Volume: calculated and measured

Ca3Ga2Si3O12 garnet
- calculated, DFT (r2SCAN): 10.75 Å³/atom
- calculated, hybrid DFT (HSE06): 10.78 Å³/atom
- calculated, r2SCAN+rVV10: 10.67 Å³/atom
- experiment: 10.85 Å³/atom (diffraction)

MnNb3O6 (Immm)
- calculated, DFT (r2SCAN): 11.79 Å³/atom
- calculated, r2SCAN+U: 11.83 Å³/atom
- calculated, DFT-PBE: 11.94 Å³/atom
- experiment: 11.77 Å³/atom (298 K, diffraction)

Na2SrGeS4 (R3c)
- calculated, SCAN: 23.01 Å³/atom
- calculated, hybrid DFT (HSE06): 23.65 Å³/atom
- calculated, RPBE: 25.47 Å³/atom
- calculated, DFT (r2SCAN): 23.42 Å³/atom
- calculated, PBE+D3: 22.61 Å³/atom
- calculated, rev-vdW-DF2: 23.17 Å³/atom
- calculated, PBE0: 23.6 Å³/atom
- calculated, BLYP: 25.43 Å³/atom
- experiment: 23.15 Å³/atom (296 K, diffraction)

half-Heusler TiPtSn (F-43m)
- calculated, r2SCAN+D3: 19.47 Å³/atom
- calculated, DFT (r2SCAN): 19.76 Å³/atom
- calculated, hybrid DFT (HSE06): 19.54 Å³/atom
- calculated, AM05: 19.37 Å³/atom
- calculated, DFT-PBE: 20.13 Å³/atom
- calculated, DFT (LDA): 18.98 Å³/atom
- calculated, vdW-DF2: 21.73 Å³/atom
- calculated, DFT-PBEsol: 19.43 Å³/atom
- experiment: 19.48 Å³/atom (diffraction)

RbTbSe2 (R-3m)
- calculated, AM05: 30.32 Å³/atom
- calculated, hybrid DFT (HSE06): 30.95 Å³/atom
- calculated, DFT (LDA): 28.6 Å³/atom
- calculated, PBE0: 30.86 Å³/atom
- calculated, DFT-PBEsol: 29.78 Å³/atom
- calculated, rVV10: 31.3 Å³/atom
- calculated, DFT-PBE: 31.4 Å³/atom
- calculated, DFT (r2SCAN): 30.86 Å³/atom
- experiment: 30.37 Å³/atom (153 K, diffraction)

K2SrTh2Mo6O24 (P-1)
- calculated, DFT (r2SCAN): 14.28 Å³/atom
- calculated, hybrid DFT (HSE06): 14.28 Å³/atom
- experiment: 14.57 Å³/atom (293 K, diffraction)

La5Bi3Br (P63/mcm)
- calculated, r2SCAN+rVV10: 31.33 Å³/atom
- calculated, DFT-PBE: 31.96 Å³/atom
- calculated, DFT (r2SCAN): 31.89 Å³/atom
- experiment: 31.03 Å³/atom (diffraction)

C6H6Cl2N2Pt (P21/c)
- calculated, r2SCAN+rVV10: 11.78 Å³/atom
- experiment: 12.42 Å³/atom (293 K, diffraction)